Computed values

1. CoB [#62], strained +1.5% in shear between [001] and [010]: GGA-PBEsol minimum optical phonon frequency ω<sub>min</sub> at the Γ point (imaginary modes negative) 205.8 cm-1
2. Y<sub>2</sub>AsN [#123], under 5 GPa: MACE-MPA-0 (machine-learned potential) minimum optical phonon frequency ω<sub>min</sub> at the Γ point (imaginary modes negative) -213.6 cm-1
3. N<sub>3</sub>Cl [#36], under 4 GPa: HSE06+D3 (remark: without LO-TO splitting) highest Γ-point phonon frequency 2364 cm-1
4. AgInI<sub>4</sub> [#82], under 3 GPa: HSE V/N 35.9 A^3/atom
5. ordered Sc<sub>0.25</sub>In<sub>0.25</sub>Al<sub>0.5</sub>N [#12]: optB88-vdW V/N 10.3 A^3/atom
6. Sn4Te2S3Se3 [P3m1]: DFT-LDA (remark: doubtful: the gap is so narrow that the bands may be crossed or inverted) computed electronic band gap 0.10 eV
7. RhNiCu2 [Fm-3m]: r²SCAN formation energy per atom 0.14 eV per atom
8. MgTiRhIn [#216]: r²SCAN CBM effective mass 1.22 mₑ
9. NbMo<sub>2</sub> [#123]: rMS-RPBEl V/N 16.3 A^3/atom
10. SnI<sub>2</sub> [#156], strained +1.12% in shear between [0001] and [1-100]: r²SCAN+rVV10 computed E<sub>g</sub> (direct) 1.973 eV; vs lab value: SnI2 (layered 2H-PbI2 type (1T) monolayer, P-3m1): band gap 2.9 eV (monolayer, film, scanning tunnelling spectroscopy)
11. Zr<sub>4</sub>AuAg [#123]: HSE near-Fermi-level density of states (DOS, window half-width ≈ 0.2 eV) 0.363 states/eV per atom
12. Zr<sub>6</sub>C<sub>5</sub> [#12]: MACE-MPA-0 (machine-learned potential) bulk modulus K 211 GPa
13. SrGa<sub>2</sub>S<sub>4</sub> [#97]: optB88-vdW CBM effective mass 0.42 mₑ
14. MgInAlSeS<sub>3</sub> [#1]: GGA-PBEsol formation energy per atom -0.97 eV per atom
15. V4LiCuC2 [P-6m2], on the lattice of V4AuCuC2: HSE near-Fermi-level density of states (DOS, window half-width ≈ 0.2 eV) 0.575 states/eV per atom
16. CoCr<sub>2</sub>SnO<sub>6</sub> [#146]: AM05 magnetization M 0.30 Bohr magnetons per atom
17. Pd<sub>8</sub>Te [#139], +2% [001] uniaxial strain: HSE near-Fermi-level density of states (DOS, window half-width ≈ 0.2 eV) 0.560 states/eV per atom, strain energy per atom 1.692 meV/atom, uniaxial stress σ (positive in tension) 1.871 GPa
18. Pb<sub>2</sub>Si [#119]: r²SCAN (remark: without LO-TO splitting) highest Γ-point phonon frequency 289 cm-1
19. Al<sub>2</sub>WO<sub>6</sub> [#162]: GGA-PBEsol static dielectric constant ε<sub>0</sub> 24.2
20. MgIr<sub>3</sub> [#44], under 12 GPa: HSE (remark: without LO-TO splitting) highest Γ-point phonon frequency 372 cm-1
21. NiPtBi<sub>2</sub> [#164]: GGA-PBEsol Debye temperature derived from elastic moduli 202.9 K
22. ordered ScZn<sub>0.5</sub>Cd<sub>0.5</sub>Sn [#38]: PET-MAD-S 1.6 (machine-learned potential) max. Γ phonon freq. (computed cell) 245.9 cm-1
23. LuY<sub>2</sub>Cu [#123]: SevenNet-0 (machine-learned potential) C<sub>44</sub> 11.26 GPa, polycrystalline Poisson's ratio ν (Hill average) 0.392, speed of sound (longitudinal, polycrystalline) 3.332 km s⁻¹, aggregate shear-wave velocity V<sub>S</sub> 1.405 km s⁻¹, Debye temperature derived from elastic moduli 158.6 K
24. W<sub>2</sub>O<sub>3</sub> [#167]: r²SCAN near-Fermi-level density of states (DOS, window half-width ≈ 0.4 eV) 0.099 states/eV per atom, max. Γ phonon freq. (computed cell) 727.0 cm-1